thiospinel CuIr2S4 (Fd-3m) was studied in r2SCAN+rVV10, where its net magnetic moment equals 0.0 μB per atom.
Within DFT (r2SCAN), Y2HfSnW2O12 (P2) is found to have a volume of 12 Å³ per atom.
Within the study of a defect in HSE06 (with r2SCAN's lattice and size correction), a tantalum-for-hafnium substitution (TaHf) in Ag2BeHfTe4 (P-42m) is found to have a Ta's donor level below the conduction-band bottom, by HSE06 of 0.74 eV and a defect's deepest level by HSE06, from the nearer band edge of 0.74 eV.
Within DFT (r2SCAN), Th2CuAl (Amm2) is found to have a formation energy of -0.2 eV per atom.
TiCrIn5 (Cmmm) was studied in revTPSS, where its net magnetic moment equals 0.0 μB per atom.
ScTi2V3Ga3C3 (Cmc21) was studied in DFT (r2SCAN), where its density equals 5.72 g/cm³, its energy above competing phases equals 51 meV/atom, its cohesive energy equals 5.57 eV/atom and its states at Fermi level equals 0.43 per eV per atom.
Within DFT (r2SCAN), the (10-10) surface of Mg3Co (P63cm) is found to have a work function of 3.7 eV.
Within DFT (r2SCAN), Ca6Mg20In3 (R-3m) is found to have a density of 2.36 g/cm³, an energy above competing phases of 22 meV/atom, a cohesive energy of 2.02 eV/atom and a states at Fermi level of 0.52 per eV per atom.
Within DFT (r2SCAN), Cu2Mg9Zn14Te24 (Pm) is found to have a volume of 30 Å³ per atom.
Sr4Sb6O19 (I23) was studied in DFT (r2SCAN), where its bulk modulus equals 94 GPa.
Within DFT (r2SCAN), B18C5N17 (I-4) is found to have a formation energy of -1.0 eV per atom.
Within r2SCAN+rVV10, the (0001) face of AlGeSe (P-3m1) is found to have a surface energy of 0.1 J/m².
Within DFT (r2SCAN), the (31-2) surface of Na8Ta9N18 (C2/m) is found to have a work function of 3.5 eV.
Gd3GeO5N (Cmc21) was studied in r2SCAN+U ΔSCF, scaled to measurement, where its estimated energy of Ce³⁺'s lowest 4f-5d absorption equals 2.64 eV.
Within DFT (r2SCAN), the (10-1) face of Ca4Nb2O9 (P21/c) is found to have a surface energy of 1.1 J/m².
Within r2SCAN+U, CuNiP2O7 (C2) is found to have a formation energy of -2.0 eV per atom.
Measurements on Zn2P2S6 (C2/m) find a band gap of 3.3 eV (optical absorption). Zn2P2S6 (C2/m) was studied in DD-r2SCANH with spin-orbit coupling, where its calculated band gap equals 3.6 eV.
Within r2SCAN+rVV10, Tl2ThTe3 (Fddd) is found to have a bulk modulus of 31 GPa.
Within hybrid DFT (HSE06), CaPbS2 (I41/amd) is found to have a calculated band gap of 2.0 eV.
The (113) face of ScZrRh2SbTe (P-4m2) was studied in r2SCAN+rVV10, where its surface energy equals 1.7 J/m².
Within r2SCAN+U, VAsO5 (P212121) is found to have a density of 3.77 g/cm³ and an energy above competing phases of 85 meV/atom.
Within DFT (r2SCAN), Tl2In3Re5O20 (C2/c) is found to have a volume of 18 Å³ per atom.
Within DFT (PBEsol), the (001) face of Sc2BeAs (Pmmn) is found to have a surface energy of 0.8 J/m².
Within hybrid DFT (HSE06), TlScTe2 (R-3m) is found to have a calculated least direct gap of 1.08 eV and a calculated band gap with spin-orbit coupling of 0.35 eV.
The (001) face of beta-GeSe2 (P21/c) was studied in HSE06, as a correction to r2SCAN+rVV10, where its ionisation energy by HSE06 equals 6.34 eV and its electron affinity by HSE06 equals 3.90 eV.
SnGe2 (I41/amd) was studied in DFT (r2SCAN), where its formation energy equals 0.1 eV per atom.
Within DFT (r2SCAN), ZrVSi (P4/nmm) is found to have a shear modulus of 78 GPa and a Young's modulus of 201 GPa.
RbHfTi2N4 (P21/m) was studied in DFT (r2SCAN), where its net magnetic moment equals 0.0 μB per atom.
Within DFT (PBEsol), Ca7PtGa16Se16S16 (P2) is found to have a density of 4.35 g/cm³ and an energy above competing phases of 43 meV/atom.
BaAlTaO5 (Cmce) was studied in DFT (r2SCAN), where its shear modulus equals 57 GPa and its Young's modulus equals 145 GPa.
Ga2Si2O7 (C2/m) was studied in DFT (r2SCAN), where its formation energy equals -2.5 eV per atom.
Within r2SCAN+rVV10, Mg2CdTeSe2 (Imm2) is found to have a density of 4.28 g/cm³, an energy above competing phases of 64 meV/atom and a cohesive energy of 3.23 eV/atom.